NaS$_2$Yb (space group R$\bar{3}$m, rhombohedral) by PET-OMat-S (machine-learned potential) → volume 22 Å³/atom; vs observed: volume = 21.68 Å³/atom (293 K, diffraction)